| Crystal | Symmetry | System | Theory | Result | experiment |
|---|---|---|---|---|---|
| Hf3 O8 Zr1 | I-42m | - | GGA-PBEsol | lattice parameter a 5.052 Å; c 10.29 Å; ρ 9.541 g/cc; average nearest-neighbor distance 2.070 Å; minimum first-shell distance around O 2.062 Å; maximum first-shell O–neighbour separation r_max 2.582 Å | - |
| Co3Ni2Si10 | C2/m | +2% uniaxial strain along [001] | GGA-PBEsol | lattice parameter a 6.516 Å; unit-cell edge length b 3.741 Å; c 15.85 Å; ρ 4.998 g/cc; average nearest-neighbor distance 2.297 Å; minimum first-shell distance around Si 2.284 Å | - |
| Ni3 Sn4 | C2/m | under uniaxial strain of -1% in the [010] direction | GGA-PBE | lattice parameter a 12.35 Å; unit-cell edge length b 4.058 Å; c 5.290 Å; ρ 8.440 g/cc; average nearest-neighbor distance 2.606 Å; minimum first-shell distance around Ni 2.556 Å | Ni3 Sn4 (C2/m): a = 12.214, b = 4.06, c = 5.219 Å (diffraction, on the paper's own axes); unstrained Ni3 Sn4 (C2/m): density = 8.64 g/cm³ |
| Al1 Bi1 O3 | R-3c | P = 2.5 GPa | GGA-PBEsol | lattice parameter a 5.338 Å; c 12.87 Å; ρ 8.909 g/cc; average nearest-neighbor distance 1.995 Å; ⟨d⟩ from the Bi site to its 3 NNs 2.366 Å | Al1 Bi1 O3 (perovskite, R3c) at ambient pressure: density = 8.201 g/cm³ (from unit-cell volume) |
| Pt2CuAl6 | P-3m1 | - | r²SCAN | lattice parameter a 4.110 Å; c 10.27 Å; ρ 6.807 g/cc; average nearest-neighbor distance 2.521 Å; minimum first-shell distance around Al 2.501 Å; maximum first-shell Al–neighbour separation r_max 2.993 Å | - |
| Na4SiO4 | P-1 | -2% uniaxial strain along [010] | GGA-PBE | lattice parameter a 5.644 Å; unit-cell edge length b 5.543 Å; c 8.597 Å; ρ 2.578 g/cc; average nearest-neighbor distance 1.963 Å; minimum first-shell distance around Na 2.301 Å | Na4SiO4 (P-1): a = 5.576 Å (on the paper's own axes); unstrained Na4SiO4 (P-1): density = 2.5 g/cm³ |
| Nb3 Si4 Ta3 | Amm2 | -0.8% (001) biaxial strain | GGA-PBE | lattice parameter a 3.492 Å; unit-cell edge length b 9.454 Å; c 9.572 Å; ρ 9.814 g/cc; average nearest-neighbor distance 2.541 Å; minimum first-shell distance around Ta 2.586 Å | - |
| NaSbS3 | R3c | - | GGA-PBEsol | lattice parameter a 6.761 Å; c 17.06 Å; ρ 3.554 g/cc; average nearest-neighbor distance 2.515 Å | - |
| TlMn3VO6 | Cm | - | PBE+U | lattice parameter a 5.964 Å; unit-cell edge length b 3.509 Å; c 14.60 Å; lattice angle β of the conventional cell 97.30 deg | - |
| Mo1 Se7 Te1 W3 | Pm | - | PBE+D3(BJ) | lattice parameter a 5.980 Å; unit-cell edge length b 3.298 Å; c 12.77 Å; ρ 8.761 g/cc; average nearest-neighbor distance 2.558 Å; lattice angle β of the conventional cell 92.19 deg | - |
| Ba1 Pb2 S6 Sr1 | I-42m | P = 1 GPa | GGA-PBEsol | lattice parameter a 6.866 Å; c 11.53 Å; ρ 5.081 g/cc; average nearest-neighbor distance 2.588 Å; minimum first-shell distance around Ba 3.150 Å; maximum first-shell Ba–neighbour separation r_max 3.433 Å | - |
| Ag1 La1 S1 Te1 | P21/c | +0.8% (010) biaxial strain | GGA-PBE | lattice parameter a 6.769 Å; unit-cell edge length b 7.825 Å; c 7.853 Å; ρ 6.515 g/cc; average nearest-neighbor distance 2.699 Å; minimum first-shell distance around La 2.957 Å | - |
| Hf2ZrNbS8 | P-3m1 | - | PBE+D3(BJ) | lattice parameter a 3.541 Å; c 22.93 Å; ρ 5.321 g/cc; average nearest-neighbor distance 2.524 Å; minimum first-shell distance around Zr 2.538 Å; maximum first-shell Zr–neighbour separation r_max 2.538 Å | - |
| As1 In2 N1 | R3m | under uniaxial strain of +1% in the [0001] direction | r²SCAN | lattice parameter a 3.888 Å; c 39.58 Å; ρ 6.127 g/cc; average nearest-neighbor distance 2.329 Å; minimum first-shell distance around In 2.164 Å; maximum first-shell In–neighbour separation r_max 2.607 Å | - |
| Ge2ZrTiO6 | R3m | - | GGA-PBEsol | lattice parameter a 5.632 Å; c 14.26 Å; ρ 4.836 g/cc; average nearest-neighbor distance 1.945 Å; minimum first-shell distance around Zr 1.982 Å; maximum first-shell Zr–neighbour separation r_max 2.231 Å | - |
| TiPdSi2 | P21/m | -1.6% biaxial strain in the (100) plane | GGA-PBE | lattice parameter a 5.007 Å; unit-cell edge length b 3.488 Å; c 6.869 Å; ρ 5.844 g/cc; average nearest-neighbor distance 2.439 Å; minimum first-shell distance around Ti 2.612 Å | - |
| Mo1 Nb1 Se8 W2 | P3m1 | - | PBE+D3(BJ) | lattice parameter a 3.314 Å; c 25.38 Å; ρ 8.172 g/cc; average nearest-neighbor distance 2.548 Å; minimum first-shell distance around Mo 2.534 Å; maximum first-shell Mo–neighbour separation r_max 2.535 Å | - |
| CuAu-ordered Ga2PAs | P-4m2 | - | GGA-PBEsol | lattice parameter a 3.923 Å; c 5.550 Å; ρ 4.769 g/cc; average nearest-neighbor distance 2.389 Å | - |
| C2 Nb2 Sr1 | P2/m | -2% (001) biaxial strain | r²SCAN | lattice parameter a 4.933 Å; unit-cell edge length b 3.204 Å; c 5.837 Å; ρ 5.767 g/cc; average nearest-neighbor distance 2.223 Å; minimum first-shell distance around Sr 2.919 Å | - |
| Pb4GeSn3 | P2 | -2% uniaxial strain along [001] | r²SCAN | lattice parameter a 6.675 Å; unit-cell edge length b 6.704 Å; c 6.550 Å; ρ 7.125 g/cc; average nearest-neighbor distance 2.802 Å; minimum first-shell distance around Pb 2.786 Å | - |
| Au1 Cl6 Cs2 In1 | Pmn21 | P = 4 GPa | GGA-PBE | lattice parameter a 4.000 Å; unit-cell edge length b 8.972 Å; c 15.10 Å; ρ 4.844 g/cc; average nearest-neighbor distance 2.636 Å | - |
| antifluorite Rb2O | Fm-3m | - | GGA-PBEsol | lattice parameter a 6.687 Å; ρ 4.153 g/cc; average nearest-neighbor distance 2.895 Å | a = 6.76 Å (anti-fluorite, 298 K), density = 4 g/cm³ (cubic, 298 K) |
| Nb1 O6 Pb2 Ti1 | P4/mmm | - | GGA-PBE | lattice parameter a 4.030 Å; c 8.057 Å; ρ 8.262 g/cc; average nearest-neighbor distance 2.157 Å | - |
| RuFeAl2 | P4/mmm | at 6 GPa | GGA-PBE | lattice parameter a 2.924 Å; c 5.829 Å; ρ 7.026 g/cc; average nearest-neighbor distance 2.515 Å | - |
| Co4 Ga11 Zn1 | P2/m | - | GGA-PBE | lattice parameter a 6.262 Å; unit-cell edge length b 6.413 Å; c 6.317 Å; lattice angle β of the conventional cell 90.10 deg | - |
| Co2 Ru1 Si3 V3 | Imm2 | -1.2% (001) biaxial strain | GGA-PBEsol | lattice parameter a 3.818 Å; unit-cell edge length b 11.77 Å; c 5.483 Å; ρ 6.144 g/cc; average nearest-neighbor distance 2.324 Å; minimum first-shell distance around Ru 2.313 Å | - |
| HfZrW2P4 | Pmm2 | -2.25% biaxial strain in the (010) plane | r²SCAN | lattice parameter a 3.199 Å; unit-cell edge length b 3.468 Å; c 11.35 Å; ρ 10.04 g/cc; average nearest-neighbor distance 2.483 Å; minimum first-shell distance around W 2.415 Å | - |
| Ge1 N2 O1 Si1 | Cc | +1.5% (100) biaxial strain | GGA-PBE | lattice parameter a 9.153 Å; unit-cell edge length b 5.773 Å; c 5.106 Å; ρ 3.563 g/cc; average nearest-neighbor distance 1.710 Å; minimum first-shell distance around O 1.636 Å | - |
| Al4Hf3C6 | R-3m | -0.75% biaxial strain in the (0001) plane | GGA-PBEsol | lattice parameter a 3.276 Å; c 48.81 Å; ρ 7.854 g/cc; average nearest-neighbor distance 2.099 Å; minimum first-shell distance around Al 1.921 Å; maximum first-shell Al–neighbour separation r_max 2.193 Å | - |
| C1 F1 K1 O3 Zn1 | P-6m2 | - | r²SCAN | lattice parameter a 4.976 Å; c 4.066 Å; ρ 3.495 g/cc; average nearest-neighbor distance 1.682 Å | - |
| CaPbTi2O6 | P4/mmm | at 4 GPa | GGA-PBEsol | lattice parameter a 3.854 Å; c 7.716 Å; ρ 6.361 g/cc; average nearest-neighbor distance 2.074 Å; minimum first-shell distance around Ti 1.892 Å; maximum first-shell Ti–neighbour separation r_max 1.967 Å | - |
| Al1 Ga1 O3 | R3c | +2.4% (0001) biaxial strain | DFT-LDA | lattice parameter a 4.967 Å; c 12.89 Å; ρ 5.234 g/cc; average nearest-neighbor distance 1.898 Å; minimum first-shell distance around Ga 1.927 Å; maximum first-shell Ga–neighbour separation r_max 2.094 Å | - |